According to hybrid DFT (HSE06), Ca2V(HPO4)2(PO4)·H2O in #15 has a calculated band gap of 3.37 eV.
At the hybrid DFT (HSE06) level, LiAgNpCl6 in #163 shows a calculated band gap of 3.08 eV.
At the DFT (r2SCAN) level, CaMnIrSi2 in #119 shows a calculated band gap of 0.00 eV.
At the DFT (r2SCAN) level, Ir4Pt in #87 shows a calculated band gap of 0.00 eV.
At the hybrid DFT (HSE06) level, Ba4AsTe2Cl in P2/m shows a calculated band gap of 1.24 eV.
According to hybrid DFT (HSE06), TlF in #57 has a calculated band gap of 3.58 eV.
According to r2SCAN+rVV10, Cs4CuP2 in #166 has a calculated band gap of 0.00 eV.
At the hybrid DFT (HSE06) level, Zr2GeSiTe2 in #115 shows a calculated band gap of 0.00 eV.
According to DFT (r2SCAN), MgRh2O4 in #62 has a calculated band gap of 1.54 eV.
According to hybrid DFT (HSE06), SmMn7O12 in #204 (remark: 4f levels left out) has a calculated band gap of 0.00 eV.
At the hybrid DFT (HSE06) level, KAu3SeS in P3m1 shows a calculated band gap of 1.77 eV.
According to r2SCAN+rVV10, CsK2CuS2 in #58 has a calculated band gap of 2.59 eV.
At the hybrid DFT (HSE06) level, ThSF2 in #59 shows a calculated band gap of 4.01 eV.
According to DFT (r2SCAN), Ca3Zn9In2 in #71 has a calculated band gap of 0.00 eV.
At the hybrid DFT (HSE06) level, Ag2CuAsO4 in #1 shows a calculated band gap of 1.10 eV.
According to hybrid DFT (HSE06), Cs3DyY2Se6 in C2/m (remark: 4f levels left out) has a calculated band gap of 2.61 eV.
At the hybrid DFT (HSE06) level, C10H6O6 in #15 shows a calculated band gap of 3.22 eV.
As measured, LaAl2 (Fd-3m) has a band gap of 0 eV (a metal, no gap). At the DFT (r2SCAN) level, LaAl2 in P6/mmm shows a calculated band gap of 0.00 eV.
According to r2SCAN+U+rVV10, Cu2Br3F in #12 has a calculated band gap of 0.12 eV.
According to hybrid DFT (HSE06), Sm(SeO3)Cl in #62 (remark: 4f levels left out) has a calculated band gap of 6.04 eV.
According to DFT (r2SCAN), MoPdPt4 in C2/m has a calculated band gap of 0.00 eV.
At the hybrid DFT (HSE06) level, LiNbO2 in #160 shows a calculated band gap of 2.45 eV.
According to DFT (r2SCAN), K2UO3S in #71 has a calculated band gap of 2.04 eV.
According to hybrid DFT (HSE06), C5H5BBrNO2 in #14 has a calculated band gap of 4.51 eV.